{"compound": "MoB2P4", "space_group": "P3m1", "method": "r²SCAN", "V/N [A^3/atom]": 14}
{"compound": "ordered Rb0.5K0.5I", "space_group": "Fm-3m", "method": "QSGW with the vertex", "bandgap E_g (QSGW + vertex) [eV]": 5.90, "smallest direct gap in vertex-corrected quasiparticle self-consistent GW [eV]": 6.25}
{"compound": "B-V2O5", "space_group": "C2/c", "method": "r²SCAN+rVV10", "formation enthalpy [eV atom⁻¹]": -2.5, "experimental value": "V2O5 (Pmmn): formation enthalpy = -1551 kJ/mol, or -2.296 eV/atom (powder, 298 K, standard enthalpy quoted from the CRC Handbook)"}
{"compound": "ThCuZnGe2", "space_group": "I-4m2", "method": "r²SCAN", "density [g cm⁻³]": 9.13, "decomposition energy ΔE_d (compound minus competing phases) [meV atom⁻¹]": 58, "cohesive energy of the solid [eV atom⁻¹]": 4.24, "electronic density of states at the Fermi level N(E_F) [per eV per atom]": 0.46}